A15 InNb3 (-0.5% biaxial strain in the (110) plane) was studied in DFT-PBEsol (remark: without LO-TO splitting), where its top zone-centre optical mode equals 201 cm⁻¹. Within DFT-HSE06, CsKSe4TaTl (I222, no. 23) is found to have a ΔEf of -1.1 eV/atom. CuGaPt (P63/mmc, no. 194) was studied in MACE-MPA-0 (machine-learned potential), where its c44 equals 21.45 GPa, its polycrystalline Poisson's ratio ν (Hill average) equals 0.386, its vL (polycrystal) equals 4.174 km s⁻¹, its aggregate shear-wave velocity VS equals 1.796 km s⁻¹ and its Debye temperature (elastic) equals 250.6 K. Within SevenNet-0 (machine-learned potential), FInO3Sr2 (P4/nmm, no. 129) (on the lattice of Ba2InO3F) (remark: without LO-TO splitting) is found to have a top zone-centre optical mode of 533 cm⁻¹. C3Ge2Si4Sn (Cm, no. 8) was studied in DFT-PBEsol, where its mean atomic volume equals 15 Å³/atom. SrMgS2O8 (R-3) was studied in HISS, where its calculated Eg equals 9.4 eV. Within DFT-PBEsol, Al4GaP3Se3 (Pmm2, no. 25) is found to have a calculated Eg of 0.9 eV. Ga3Ge2Y3Zn (P-62m, no. 189) was studied in DFT-PBEsol, where its density of states within about 0.2 eV of the Fermi energy equals 0.348 states/eV per atom, its Hill shear modulus equals 45.39 GPa, its Hill-averaged Young's modulus equals 115.2 GPa, its c11 equals 132.5 GPa, its c12 equals 58.44 GPa and its c13 equals 54.03 GPa. Within DFT-r2SCAN, Cd2Ir3Zr2 (R-3m, no. 166) is found to have a crystal density of 12.37 g/cm^3, an average nearest-neighbor distance of 2.736 Å, a unit-cell parameter a of 4.588 Å and an average Cd-site bond length (11 nearest neighbors) of 3.018 Å. Au2RbTe2Tl (C2/m, no. 12) was studied in DFT-r2SCAN, where its unit-cell parameter a equals 8.153 Å, its lattice constant b equals 4.724 Å, its c-axis length equals 9.982 Å, its crystal density equals 8.111 g/cm^3, its average nearest-neighbor distance equals 3.033 Å and its average distance between Rb and its 12 nearest neighbours equals 3.799 Å. Within HSE06+D3(BJ), 2H-tin(IV) sulfide (+3% shear strain between [11-20] and [1-100]) is found to have a calculated Eg of 2.2 eV. Experiment gives unstrained SnS2 (P-3m1) a band gap of 2.28 eV (single crystal, XPS and inverse photoemission). Mo5Ta (C2/m, no. 12) was studied in EAM (force field) (remark: without LO-TO splitting), where its top zone-centre optical mode equals 271 cm⁻¹. Within PET-MAD-S 1.6 (machine-learned potential), F6InNaSn (P312, no. 149) is found to have a bulk modulus B of 25 GPa. CoIn2Sc3 (P4/mmm, no. 123) (+1.2% biaxial strain in the (110) plane) was studied in BEEF-vdW, where its density of states within about 0.2 eV of the Fermi energy equals 0.518 states/eV per atom, its maximum spin magnetic moment on a single atom equals 1.078 Bohr magnetons, its energy relative to the unstrained structure equals 2.545 meV atom⁻¹ and its mean in-plane normal stress in the tension-positive convention equals 1.613 GPa. niobium diarsenide (C2/m, no. 12) (-3% biaxial strain in the (100) plane) was studied in PET-OMat-S (machine-learned potential) (remark: without LO-TO splitting), where its top zone-centre optical mode equals 278 cm⁻¹. When unstrained NbAs2 (monoclinic, C2/m) is measured, the highest zone-centre phonon is 300 cm⁻¹ (single crystal, 10 K, polarized Raman scattering). CN (Pnnm) (-1% uniaxial strain along [010]) was studied in DFT-r2SCAN, where its energy relative to the unstrained structure equals 0.945 meV atom⁻¹ and its σ_uniaxial (tensile > 0) equals -4.961 GPa. Within HSE06+D3(BJ), AlInS2Te (Cm, no. 8) is found to have a highest Gamma-point phonon wavenumber of the calculated cell of 487.5 cm⁻¹. Within DFT-r2SCAN, Al2RuW (Ama2, no. 40) is found to have a crystal density of 9.674 g/cm^3, an average nearest-neighbor distance of 2.584 Å, a unit-cell parameter a of 4.549 Å, a lattice constant b of 9.392 Å, a c-axis length of 5.446 Å and an average Al-site bond length (12 nearest neighbors) of 2.738 Å. Within DFT-HSE06, PbY (Cmcm, no. 63) is found to have a lowest ω_opt(Γ) (< 0 if imaginary) of 41.74 cm⁻¹. Within DFT-r2SCAN, ruthenium diboride (Pmmn, no. 59) is found to have a mean atomic volume of 9 Å³/atom. Measurements on it find a volume of 8.97 Å³/atom (diffraction). Hf2S10Sn3 (P-3m1, no. 164) was studied in r2SCAN+D3(BJ), where its lowest ω_opt(Γ) (< 0 if imaginary) equals 13.56 cm⁻¹. AgBa2Cu (P4/mmm, no. 123) was studied in DFT-PBEsol, where its lowest ω_opt(Γ) (< 0 if imaginary) equals 44.99 cm⁻¹, its phonon-induced electrical resistivity parallel to the basal plane at 300 K equals 34.06 μΩ cm, its c-axis resistivity due to electron-phonon scattering at 300 K equals 41.61 μΩ cm, its electron-phonon coupling strength λ equals 0.707 and its electron MFP at 300 K equals 3.594 nm. Within DFT-r2SCAN, BaBSe3 (P1) (on the lattice of BaBS3) (remark: without LO-TO splitting) is found to have a top zone-centre optical mode of 856 cm⁻¹. Within DFT-HSE06, SrNi2Si2N (I4/mmm) (+2% uniaxial strain along [100]) is found to have a mean atomic volume of 14 Å³/atom.